Simulation summary

| Formula | Symmetry | Method | Volume [Å³ per atom] | experiment |
|---|---|---|---|---|
| C6H5AgN2O2S | P212121, orthorhombic | r²SCAN+rVV10 | 10.4 | volume 11.01 Å³/atom (298 K, diffraction) |
| BaGd2CrO5 | Immm | r²SCAN+U | 13.9 | - |
| BaPdNpO6 | P-31c, trigonal | r2SCAN | 16.2 | - |
| Na2Ag2ThSe4 | C2/m, monoclinic | r²SCAN+rVV10 | 24.7 | - |
| ZnAl2B28 | P1, triclinic | r2SCAN | 7.8 | - |
| Li3CuV4O12 | C2, monoclinic | r2SCAN | 12.9 | - |
| Ti4NiZn | P4/mmm, tetragonal | r2SCAN | 15.2 | - |
| V2O3F | Amm2 | r²SCAN+U | 10.6 | - |
| Ag2Cr2SnS6 | C2/m, monoclinic | r2SCAN | 22.4 | - |
| Mg5ZnGa4 | P4/mmm, tetragonal | r2SCAN | 18.4 | - |
| MoMn2GeN | P4/mmm, tetragonal | r2SCAN | 12.7 | - |
| ScTi2Co9 | R-3m, rhombohedral | r2SCAN | 12.6 | - |